According to r²SCAN+D3(BJ), orthorhombic Bi₂S₃ (+1.5% isotropic strain within the (100) plane) has a V/N of 25.4 Å^3/atom. Experiment gives unstrained Bi2S3 (Pnma) a volume of 25.35 Å³/atom (diffraction).

According to DFT-PBEsol, In₅Ga₂Sb₇ (R3m, No. 160) has a mean density of states in a window of roughly ±0.4 eV centred on EF of 0.069 states/eV per atom, a Voigt–Reuss–Hill shear modulus of 22.20 GPa, a VRH-averaged elastic modulus E of 57.14 GPa, a C11 of 77.30 GPa, a C12 of 29.85 GPa and a C13 of 25.53 GPa.

At the DD-RSH-CAM level, Al₂PAs (Pmc2₁, No. 26) (4 GPa) shows a theoretical min. direct gap of 2.522 eV.

At the DFT-HSE06 level, CoNi₅ (Cmmm, No. 65) shows a mean density of states in a window of roughly ±0.2 eV centred on EF of 0.353 states/eV per atom, a degree of spin polarisation around EF of -37.26 % and a maximum spin magnetic moment on a single atom of 2.217 μ_B.

According to PET-MAD-S 1.6 (machine-learned potential), Cd₂Mg₃S₂Te₃ (R3m, No. 160) (biaxially strained by +2% in the (0001) plane, cell otherwise fixed) has a wavenumber of the lowest-lying optical phonon at the Brillouin zone centre (negative if imaginary) of 23.12 cm^-1.

At the DFT-PBEsol level, In₂Al₃P₂As₃ (R3m, No. 160) shows a C13 of 38.39 GPa, a C33 of 135.2 GPa, a C44 of 31.06 GPa, a Poisson's ratio (Voigt–Reuss–Hill average) of 0.281, a theoretical Vickers hardness (Hv, empirical model) of 5.384 GPa and a longitudinal acoustic velocity (polycrystalline average) of 5.313 km/s.

At the DFT-HSE06 level, SrLaCu (Cmcm, No. 63) shows a ΔEf of -0.07 eV per atom.

According to DFT-PBEsol, ZrAgAl (I4mm) has a B0 of 116 GPa.

According to GAM, In₂Al₂NSb₃ (P4̄m2, No. 115) has a ΔEf of 0.44 eV per atom.

According to DFT-r2SCAN, InGa₂AlAs₄ (R3m, No. 160) has a lattice parameter along the a axis of 4.086 Å, a lattice parameter c of 40.16 Å, a density ρ of 4.985 g/cc and a mean nearest-neighbour distance of 2.473 Å.

According to HSEsol, CsLiMnTe₂ (I4̄m2, No. 119) (+0.8% isotropic strain within the (001) plane) (remark: not the ground state) has a V/N of 32.2 Å^3/atom.

According to DFT-r2SCAN, RbK₃Na₂As₂ (P3m1, No. 156) (under uniaxial strain of -1% in the [112̄0] direction) has a theoretical band gap Eg of 0.57 eV.